Q: What does SCAN give for Fe4 Mn1 (I4/mmm, no. 139) (under biaxial strain of +2% in the (001) plane, other dimensions fixed)?
A: The density of states within about 0.2 eV of the Fermi level is 0.753 states/eV per atom, the spin polarisation near the Fermi level is -55.50 % and the largest spin moment on one atom is 3.168 μB.

Task: estimate the DFT-PBEsol result for Ca1 Mg1 O2 (R-3m, no. 166).
Answer: volume 11.4 Å³/atom

Task: estimate the AM05 result for AuAl (R-3m).
Answer: density of states within about 0.2 eV of the Fermi level 0.342 states/eV per atom and mean Fermi velocity 10.27 10⁵ m/s

Task: estimate the DFT-PBEsol result for Ba1 Pb3 (R-3m, no. 166) ((0001) in-plane biaxial strain of -2.25%).
Answer: density of states within about 0.4 eV of the Fermi level 0.490 states/eV per atom and mean in-plane stress, positive in tension -1.696 GPa

Task: estimate the DFT-PBE result for ordered Sn0.25Si0.75C (Amm2, no. 38) (uniaxial [001] strain of +4.5%, laterally clamped).
Answer: energy relative to the unstrained cell 22.88 meV/atom and uniaxial stress, positive in tension 13.68 GPa

Task: estimate the DFT-r2SCAN result for C1 N2 V1 W2 (P3m1, no. 156) (P = 2 GPa).
Answer: calculated band gap 0.00 eV

Task: estimate the DFT-PBE result for Pd2 Pt1 Ru1 Si4 (Pm, no. 6).
Answer: density of states within about 0.2 eV of the Fermi level 0.372 states/eV per atom

Task: estimate the DFT (LDA) result for Ge1 Si2 (Imm2, no. 44).
Answer: volume 20.2 Å³/atom

Q: What does rev-vdW-DF2 give for α-cristobalite germanium dioxide?
A: The electron effective mass is 0.43 m_e.

Q: What does r²SCAN+D3(BJ) give for tetragonal strontium stannate (I4/mcm, no. 140) (remark: doubtful: it includes the strain energy of another functional's geometry)?
A: The energy relative to the Pm-3m structure is -29.26 meV/atom.

Q: What does DFT-PBE give for 4H-zinc selenide (P63mc, no. 186)?
A: The volume is 23.6 Å³/atom.
Experimentally, ZnSe (F-43m) has a volume of 22.76 Å³/atom (diffraction).

Q: What does DFT-PBE give for Cr5Te8 (P-3m1)?
A: The lattice constant a is 7.870 Å, the lattice constant c is 6.169 Å, the density is 6.427 g/cm³, the mean distance to the nearest neighbour is 2.729 Å, the shortest distance from Cr to its first shell of neighbours is 2.713 Å and the longest distance from Cr to its first shell of neighbours is 3.084 Å.